Computed values

C7H9NO2S (P1, triclinic), at 2 GPa by PBEsol+D3 -> electron band mass 2.10 m_0
ordered ZnS0.625Se0.25Te0.125 (P3m1, trigonal) by HSE06 -> calculated band gap 1.12 eV
Sc2Ru3Co (R-3m), +2% uniaxial strain along [0001] by PBEsol -> calculated band gap 0.00 eV
PtCo5Ni4 (P3m1, trigonal) by r²SCAN -> formation energy from the elements 0.04 eV per atom
Mn7NiN2 (P4/mmm), on the lattice of Mn7PdN2 by PBEsol+DMFT -> largest local d moment surviving at long times in the paramagnet 3.176 Bohr magnetons, largest instantaneous d-electron local moment 3.422 Bohr magnetons
MnCo2In (Fm-3m, cubic) by r²SCAN -> net magnetic moment μ 1.47 μB per atom
TlVF8 (Amm2), +1% uniaxial strain along [001] by CHGNet 0.3.0+D3(BJ) (machine-learned potential) -> mean atomic volume 13.9 A^3/atom
Nb3Ge2 (P4/mbm, tetragonal) by r2SCAN-L (remark: doubtful: it includes the strain energy of another functional's geometry) -> formation energy from the elements -0.42 eV per atom
SrNiYTaO6 (F-43m, cubic) by B3LYP -> net magnetic moment μ 0.20 μB per atom
Mn2Fe3Ni2 (I4mm, tetragonal) by MACE-MPA-0 (machine-learned potential) -> mean atomic volume 11.2 A^3/atom
L12 CrPt3 (Pm-3m, cubic), -1.5% biaxial strain in the (110) plane by PBEsol -> calculated band gap 0.00 eV
zinc-blende manganese telluride by r²SCAN -> mean atomic volume 32.5 A^3/atom; vs experiment: MnTe (P63/mmc): volume = 24.89 Å³/atom (diffraction)
CrMoRu6 (P-6m2, hexagonal), +2% uniaxial strain along [11-20] by r²SCAN -> mean atomic volume 13.7 A^3/atom
CSe2 (carbon diselenide) (Cmce, orthorhombic) by evGW@r2SCAN -> calculated band gap 5.33 eV
NpGa3 (P4/mmm, tetragonal), +0.75% uniaxial strain along [110] by PET-OMat-S (machine-learned potential) (remark: not the ground state) -> energy relative to the unstrained structure 0.371 meV atom⁻¹, uniaxial tensile stress (negative in compression) 0.824 GPa
VIrRhCo (Pmmm), at 2 GPa by r²SCAN -> D(E) averaged from about 0.2 eV below to about 0.2 eV above EF 0.525 states/eV per atom, mean Fermi speed 4.484 10⁵ m/s
L12 TiPd3 (Pm-3m, cubic), +2.4% biaxial strain in the (111) plane, other dimensions held by r²SCAN -> lowest q = 0 optical phonon frequency ν_opt (minus sign if imaginary) 104.9 cm-1
anti-Ruddlesden–Popper Ca4As2O (I4/mmm, tetragonal), -1.5% biaxial strain in the (100) plane by r²SCAN -> mean atomic volume 22.2 A^3/atom
Pb2SnZnTe4 (P4/mmm, tetragonal), at 4 GPa by PBEsol -> mean atomic volume 28.1 A^3/atom
PtNi4Zn (Cmmm, orthorhombic), spins ferromagnetic by PBEsol -> a 3.608 angstrom, lattice parameter b 10.71 angstrom, c-axis length 3.604 angstrom, ρ_calc 11.81 g/cc, average nearest-neighbor distance 2.468 angstrom
NaBrF (I4/mmm, tetragonal) by SevenNet-0 (machine-learned potential) -> elastic stiffness coefficient c11 47.74 GPa, elastic stiffness coefficient c12 8.51 GPa, elastic stiffness coefficient c13 16.00 GPa, elastic stiffness coefficient c33 63.59 GPa, elastic stiffness coefficient c44 -4.74 GPa
Mo4NiGaC2 (P-6m2, hexagonal), on the lattice of V4NiGaC2 by PBEsol -> optical reflectance for 589 nm light 54.93 %, refractive index n (λ = 589 nm) 3.023, imaginary refractive index (589 nm) 3.263, refractive index n (λ = 193 nm) 2.075, imaginary refractive index (193 nm) 2.508
Ba3SrTa2O9 (P63/m, hexagonal), at 9 GPa by MACE-MPA-0 (machine-learned potential) -> mean atomic volume 15.7 A^3/atom; vs experiment: Ba3SrTa2O9 (P63/m) at ambient pressure: volume = 16.35 Å³/atom (diffraction)
Hg5ZnS3Se3 (P3m1, trigonal) by PET-OMat-S (machine-learned potential) -> elastic stiffness coefficient c44 14.86 GPa, isotropic Poisson ratio (VRH) 0.343, isotropic aggregate VP 3.140 km s⁻¹, polycrystalline transverse sound velocity 1.537 km s⁻¹, Debye temperature (elastic) 170.0 K